crystal, space group, case, theory, result, expt.
AlOCl, I4/m, -, HSE06, computed minimum direct band gap 5.96 eV, -
R-Nb2O5, -, element: Li, r2SCAN, maximum strain on full Li insertion 2.6 %; average voltage V_ave on Li uptake 1.59 V; Li intercalation capacity 98 mAh/g, -
2H-MoTe2, "P63/mmc, #194", -, PBE, E_form -0.27 eV atom⁻¹, "MoTe2 (P21/m): formation enthalpy = -84 kJ/mol (powder, 298.15 K, quoted from O'Hare and Hope)"
Eu4Bi2O, "I4/mmm, #139", -, "r2SCAN+U, with Eu²⁺ and U = 5 eV", energy gap E_g including the 4f states at the r2SCAN+U level 0.00 eV, -
LiOsIF5, "P-1, #2", -, r2SCAN, maximum local magnetic moment 1.33 Bohr magnetons; magnetisation μ_0M 0.00 T; E(lowest non-FM order) − E(FM) -10.3 meV per magnetic atom, -
HfAl2, "P6/mmm, #191", -, r2SCAN, bulk modulus B_0 120 GPa, -
CsMgH3, "R-3m, #166", -, HSE06, computed electronic band gap 3.67 eV, -
NaHgBi, "P63/mmc, #194", -, r2SCAN, volume 31.7 Å³ per atom, -
LiGaS2, "I-42d, #122", -, r2SCAN, calculated density 2.93 g/cm3; decomposition energy ΔE_d (compound minus competing phases) -103 meV atom⁻¹; cohesive energy (E_coh) 3.77 eV atom⁻¹, LiGaS2 (Pna21): density = 2.94 g/cm³ (calculated X-ray density)
AuXeF7, "P1, #1", -, r2SCAN+D4, calculated density 5.02 g/cm3; decomposition energy ΔE_d (compound minus competing phases) 29 meV atom⁻¹, -
MgFeGe, Pnma, -, PBE, E_form -0.13 eV atom⁻¹, -
In3GaP4, P-43m, -, HSE06, E_form -0.36 eV atom⁻¹, -
delta-Pd2Al3, "P-3m1, #164", -, r2SCAN, bulk modulus B_0 141 GPa, -
BaTiSe3, "P63/mmc, #194", -, r2SCAN+rVV10, calculated density 5.46 g/cm3; decomposition energy ΔE_d (compound minus competing phases) 5 meV atom⁻¹; cohesive energy (E_coh) 4.82 eV atom⁻¹; DOS at the Fermi level 0.22 per eV per atom, -
Cu3(TeO3)2Br2, C2/m, -, r2SCAN+rVV10, magnetic moment per atom 0.00 μ_B/atom, -
YBC3, Pmc21, -, PBE, E_form -0.03 eV atom⁻¹, -
Eu2MgF6, "P-3, #147", -, "r2SCAN+U, with Eu²⁺ and U = 5 eV", position of the lowest unoccupied 4f level (r2SCAN+U) 15.2 eV; r2SCAN+U energy of the highest occupied 4f state 4.2 eV, -
NaMn2O4, "P4122, #91", -, r2SCAN, E_form -2.02 eV atom⁻¹, -
NiMn2O4, Imma, -, r2SCAN+U, maximum local magnetic moment 4.20 Bohr magnetons; magnetisation μ_0M 0.92 T; E(lowest non-FM order) − E(FM) -66 meV per magnetic atom, NiMn2O4 (Fd-3m): saturation moment per atom = 0.0943 μB (cation distribution parameter y = 0.80)
Th2SbTe, R-3m, -, r2SCAN, magnetic moment per atom 0.00 μ_B/atom, -
LiNi2O2F, P4/nmm, -, r2SCAN+U, E_form -1.85 eV atom⁻¹, -
La2MoO6, C2/c, -, PBE, E_form -2.89 eV atom⁻¹, -
LiAu2RhO4, "P2/m, #10", -, r2SCAN, E_form -0.82 eV atom⁻¹, -
Rb3Mn2Br7, "I4/mmm, #139", -, r2SCAN, maximum local magnetic moment 4.44 Bohr magnetons; magnetisation μ_0M 0.00 T; E(lowest non-FM order) − E(FM) -50 meV per magnetic atom, -
Li2InAlSn2, "P-4m2, #115", -, r2SCAN, volume 23.6 Å³ per atom, -
Li3Y3GaAl2, "P-62m, #189", -, PBE, volume 22.1 Å³ per atom, -
Cs3KCdSe3, "P31c, #159", -, r2SCAN+rVV10, volume 39.0 Å³ per atom, -
SrCO3, P41212, -, r2SCAN, magnetic moment per atom 0.00 μ_B/atom, -
PtRhO3F, "Pm, #6", -, r2SCAN, magnetic moment per atom 0.00 μ_B/atom, -
cubic spinel CoFe2O4, -, -, PBE, volume 10.3 Å³ per atom, -
Cs2NaCrBr6, "P-3m1, #164", -, r2SCAN+rVV10, calculated density 4.20 g/cm3; decomposition energy ΔE_d (compound minus competing phases) 7 meV atom⁻¹; cohesive energy (E_coh) 3.19 eV atom⁻¹, -
TiP, P63/mmc, no spin, r2SCAN, E_form -1.31 eV atom⁻¹, "TiP (hexagonal, P63/mmc): formation enthalpy = -283 kJ/mol (298 K)"